Calculated properties

Within r²SCAN+U+rVV10, CaCuF4 [I4/mcm] is found to have a cell volume per atom of 12.3 Å³ per atom. In the lab, it shows a volume of 12.43 Å³/atom (diffraction).
Within r2SCAN, Zr2AlSi [Amm2] is found to have a cell volume per atom of 18.8 Å³ per atom.
(NH4)2S5 [P21/c] was studied in r²SCAN+rVV10, where its cell volume per atom equals 12.8 Å³ per atom. When (NH4)2S5 (P21/c) is measured, the volume is 13.35 Å³/atom (diffraction).
Within r2SCAN, brenkite (Ca2(CO3)F2) is found to have a cell volume per atom of 11.7 Å³ per atom. Experimentally, it has a volume of 11.82 Å³/atom (diffraction).
Within r2SCAN, Mn6FeCo [P4/mmm] is found to have a cell volume per atom of 12.7 Å³ per atom.
FeCo3Ni3 [P63/m] was studied in r2SCAN, where its cell volume per atom equals 10.7 Å³ per atom.
Within r²SCAN+rVV10, Ca2HgAs2 [Cmc21] is found to have a cell volume per atom of 24.9 Å³ per atom.
cyanogen [Pbca] was studied in r2SCAN, where its cell volume per atom equals 17.6 Å³ per atom.
Within r2SCAN, BeTe [F-43m] is found to have a cell volume per atom of 22.6 Å³ per atom.
Within r2SCAN, Hf6RuGa2 [P-62m] is found to have a cell volume per atom of 19.6 Å³ per atom.
Hg5O4Cl2 [Ibam] was studied in r²SCAN+rVV10, where its cell volume per atom equals 18.8 Å³ per atom. Experiment gives it a volume of 18.88 Å³/atom (diffraction).
Within r²SCANh, HfGeO4 [I41/a] is found to have a cell volume per atom of 10.3 Å³ per atom. Measurements on HfGeO4 (I41/a) find a volume of 10.34 Å³/atom (diffraction).
CaCu5-type YCu5 was studied in revTPSS, where its cell volume per atom equals 14.3 Å³ per atom. Measurements on it find a volume of 14.81 Å³/atom (diffraction).
Fe2Co2Al7 [C2/m] was studied in r2SCAN, where its cell volume per atom equals 13.2 Å³ per atom.
Within r²SCAN+rVV10, Ac2MnO5 [Pnma] is found to have a cell volume per atom of 13.3 Å³ per atom.
Within HSE06, lithium pyrosilicate [P-421m] is found to have a cell volume per atom of 9.6 Å³ per atom. Experiment gives it a volume of 9.68 Å³/atom (diffraction).